First-principles data

PBEsol gives In₃GaBi₄ in #25 a length of lattice vector a of 4.853 Å, a lattice parameter b of 9.671 Å, a lattice constant c of 4.827 Å, a ρ_calc of 9.164 g/cm3, an avg. NN distance rNN of 3.066 Å and a shortest bond length from Bi to its first coordination sphere of 3.031 Å.
PBE0 predicts that TiSiO4 in Cmmm has a computed band gap of 3.36 eV.
PBE gives Cd₂HgS₃ in #156 (+1% (0001) biaxial strain) a computed band gap of 0.34 eV.
r2SCAN+D3(BJ) gives In₂O₃ in #62 (remark: doubtful: it includes the strain energy of another functional's geometry) an energy relative to the Pbcn phase of 190.5 meV atom⁻¹.
PBE gives Ni₃Cu₃Sn₂ in #25 (+1% (001) biaxial strain) (remark: doubtful) a mean biaxial stress (tension positive) of 1.653 GPa.
PBEsol gives TaMoO₄ in #14 an electronic DOS in a window of about ±0.4 eV centered on the Fermi energy of 0.454 states/eV per atom.
r2SCAN+D3(BJ) predicts that orthorhombic SiS₂ has a length of lattice vector a of 5.499 Å, a lattice parameter b of 9.601 Å, a lattice constant c of 5.517 Å, a ρ_calc of 2.103 g/cm3 and an avg. NN distance rNN of 2.131 Å. When it is measured, a = 5.564 Å (structure determination, on the paper's own axes) and the density is 2.02 g/cm³ (orthorhombic).
PBEsol gives BaAg₂Pb in #166 (with the lattice vectors of BaAg₂Ga) an avg. NN distance rNN of 2.901 Å and a ⟨d⟩ from the Pb site to its 6 NNs of 2.750 Å.
PBE+U gives RbCoS₂O₈ in #12 a length of lattice vector a of 8.793 Å, a lattice parameter b of 5.160 Å, a lattice constant c of 8.393 Å and an angle between the a and c axes of the conventional cell of 90.50 °.
r2SCAN gives WZrTi₂Si₈ in #38 (with the lattice vectors of HfZrTi₂Si₈) a computed band gap of 0.00 eV.
PBEsol gives ZnBi2SnO6 in R3 a formation enthalpy of -1.45 eV per atom.
PBE+D3(BJ) gives AuGaS3 in Cc a computed band gap of 0.17 eV.
PBE gives Cs₂LuAgI₆ in #225 a computed band gap of 2.11 eV.
PET-OMAD-S (machine-learned potential) gives C15 TaV₂ in #227 (remark: without LO-TO splitting) a maximum zone-center phonon frequency (no LO-TO splitting) of 387 1/cm.
PBEsol gives FeCo₂NiB₂ in #8 an electronic DOS in a window of about ±0.2 eV centered on the Fermi energy of 1.059 states/eV per atom, a spin polarization near the Fermi level of -45.49 % and a maximum site-projected spin moment of 1.864 Bohr magnetons.
PBE predicts that zinc-blende SiGe in F-43m has an arithmetic mean of the Voigt and Reuss shear moduli of 55.28 GPa, a Young's modulus E in the Hill approximation of 133.0 GPa, a C11 of 130.2 GPa, a C12 of 46.73 GPa and a C44 of 66.69 GPa.
PBE gives fluorite-type PtSn₂ (remark: without LO-TO splitting) a maximum zone-center phonon frequency (no LO-TO splitting) of 135 1/cm.
PBEsol gives an atomically thin sheet of ZrMoTe₄ an avg. NN distance rNN of 2.772 Å, a thickness between the outermost atoms of 4.000 Å, a length of lattice vector a of 3.355 Å, a lattice parameter b of 6.468 Å and a ⟨d⟩ from the Zr site to its 6 NNs of 2.874 Å.
GFN1-xTB (tight binding) predicts that RuCo₂NiSi₈ in #123 (under 4 GPa) has a mean atomic volume of 14.3 Å³ per atom.
PBEsol predicts that Ba3SnNb2O9 in P4/mmm has a mean atomic volume of 13.7 Å³ per atom.
LDA gives HfNbCN in #160 (+3% [1-100] uniaxial strain, lateral dimensions fixed) a computed band gap of 0.00 eV.
vdW-DF-cx predicts that TiHf2NbO8 in P2 (+1.5% uniaxial strain along [010]) (remark: doubtful: the average over energy may be far from the value at the Fermi level itself, and can even change the other way) has an electronic DOS in a window of about ±0.4 eV centered on the Fermi energy of 0.329 states/eV per atom and a spin polarization near the Fermi level of 50.69 %.
PBEsol predicts that LiMnRhO₄ in #74 (-1% [100] uniaxial strain) (remark: doubtful: the gap is so narrow that the bands may be inverted) has a harmonic mean of the directional hole effective masses of 1.394 mₑ.
PBEsol predicts that TaNbO₅ in #6 (remark: doubtful) has a CBM effective mass of 0.69 mₑ.